Compound & Symmetry & System & Theory & Remark & Result & lab value \\
\hline
NaAgAs2S4 & P1 & - & DFT-r2SCAN & - & theoretical density 3.80 g/cm³; energy relative to the most stable decomposition products 30 meV per atom; cohesive energy 3.10 eV per atom & - \\
Na2SO4 & I-42m & - & DFT-HSE06 & - & enthalpy of formation -1.9 eV per atom & Na2SO4 (Fddd): formation enthalpy -1384.5 kJ/mol (298 K) \\
hafnia & I4/mmm, No. 139 & - & DFT-PBE & - & V/N 10 Å³ per atom & HfO2 (P21/c): volume 11.53 Å³/atom (diffraction) \\
Bi2Li3Sm & P-3m1, No. 164 & - & DFT-r2SCAN & 4f moments left out & magnetization M 0.0 Bohr magnetons per atom & - \\
KNa2Cu3P2 & R-3m & - & DFT-HSE06 & - & calculated bandgap energy 1.3 eV & - \\
Sr3Mn5As4Se2 & Cm & - & r²SCAN+rVV10 & - & largest local moment 4.18 Bohr magnetons; saturation magnetisation μ_0M_s 0.17 T; energy of the lowest non-ferromagnetic order relative to the ferromagnetic state -268.3 meV per magnetic atom & - \\
ZnB2O4 & I-4 & - & DFT-r2SCAN & - & V/N 8 Å³ per atom & - \\
Be11C4N2 & Amm2, No. 38 & - & DFT-r2SCAN & - & magnetization M 0.0 Bohr magnetons per atom & - \\
NiRu3Rh2 & P-62m & - & DFT-r2SCAN & - & theoretical density 11.96 g/cm³; energy relative to the most stable decomposition products 97 meV per atom; cohesive energy 5.65 eV per atom; density of states at the Fermi energy 1.20 per eV per atom & - \\
HfVGe & P4/nmm & - & DFT-r2SCAN & - & compression modulus 166 GPa & - \\
GaHfPt & P63mc, No. 186 & - & DFT-r2SCAN & - & magnetization M 0.0 Bohr magnetons per atom & - \\
Al3Ca2NaSi3 & P-62m, No. 189 & - & DFT-r2SCAN & - & compression modulus 54 GPa & - \\
CsRb2I2Br & I4/mmm & - & r²SCAN+rVV10 & - & V/N 48 Å³ per atom & - \\
CdMnTe2 & Pmc21 & - & r²SCAN+rVV10 & - & theoretical density 5.37 g/cm³; energy relative to the most stable decomposition products 9 meV per atom; cohesive energy 2.98 eV per atom & - \\
ZrIn2 & I41/amd & - & DFT-r2SCAN & - & V/N 22 Å³ per atom & - \\
Ir2Mn6N & I4/mmm, No. 139 & - & DFT-r2SCAN & the magnetic order is undecided & largest local moment 3.85 Bohr magnetons; saturation magnetisation μ_0M_s 0.06 T; spin polarization ratio at the Fermi energy (absolute value) 31 %; energy of the lowest non-ferromagnetic order relative to the ferromagnetic state -311.6 meV per magnetic atom & - \\
lithium aluminum disulfide & Pmc21, No. 26 & gap: HSE06, wavelength: 589, thickness: 500 & r²SCAN+rVV10 with independent particles and HSE06's gap & - & electronic contribution to the relative permittivity at the independent-particle level 4.16 & - \\
Ge2H3Br2 & R3 & - & r²SCAN+D4 & - & theoretical density 3.19 g/cm³; energy relative to the most stable decomposition products 78 meV per atom & - \\
Ba2PtTe2 & Ibam, No. 72 & - & DFT-PBE & - & V/N 36 Å³ per atom & - \\
F8HfTi & C2/c, No. 15 & - & r²SCAN+rVV10 & - & enthalpy of formation -3.8 eV per atom & - \\
CaH3O3Rb & R3c, No. 161 & - & r²SCAN+rVV10 & - & calculated bandgap energy 4.7 eV & - \\
Au2MgO4 & I41/a, No. 88 & - & DFT-r2SCAN & - & V/N 12 Å³ per atom & - \\
BaI4Mg & I-4, No. 82 & - & r²SCAN+rVV10 & - & enthalpy of formation -1.5 eV per atom & - \\
B2CeRu2 & Fddd, No. 70 & - & DFT-r2SCAN & - & magnetization M 0.1 Bohr magnetons per atom & - \\